DFT results

| Compound | Symmetry | System | Functional | Remark | Result | observed |
|---|---|---|---|---|---|---|
| LiLuF₄ | I4₁/a | - | PBE | - | single-crystal elastic constant C33 156 GPa; single-crystal elastic constant C44 37.8 GPa; single-crystal elastic constant C66 23.9 GPa | - |
| KBaB₅O₉ | P2₁/c | - | vdW-DF-cx | - | heat of formation -2.6 eV atom⁻¹ | - |
| B2 HoRh | - | - | AM05 | 4f moments left out | Rh spin magnetic moment ms 0.00 μ_B | - |
| α-NbO₂ | I4₁/a | - | PBE+D3 | - | isotropic shear modulus 82.8 GPa; isotropic Young's modulus 221 GPa; polycrystalline Poisson's ratio ν 0.334; single-crystal elastic constant C11 366 GPa; single-crystal elastic constant C12 113 GPa; single-crystal elastic constant C13 169 GPa | shear modulus = 97.19 GPa (tetragonal, 296 K, Hill average from single-crystal constants, ultrasonic pulse), Poisson's ratio = 0.319 (tetragonal, 296 K, Hill average from single-crystal constants, ultrasonic pulse), C11 = 433 GPa (single crystal, 293 K), C12 = 93 GPa (single crystal, 293 K), C13 = 171 GPa (low-temperature phase (distorted rutile), at low temperature) |
| cubic SrF₂ | Fm-3m | single point on the r2SCAN geometry | G0W0 and the Bethe-Salpeter equation, for the lowest exciton, which may be dark or indirect | estimated for the indirect exciton, with the direct one at 9.90 eV | theoretical optical bandgap (Eg^opt) 9.78 eV | - |
| CsCl-type TlBr | Pm-3m | - | rev-vdW-DF2 | - | heat of formation -0.9 eV atom⁻¹ | formation enthalpy = -41.4 kcal/mol (single crystal, 298 K) |
| delafossite CuInO₂ | - | - | r²SCAN+D3 | - | NAC-corrected ω_max at Γ 724 cm^-1 | - |
| gamma′-Ni₃Al | - | - | vdW-DF3-opt2 | - | incompressibility 192 GPa | bulk modulus = 165 GPa (powder, energy-dispersive XRD in diamond anvil cell) |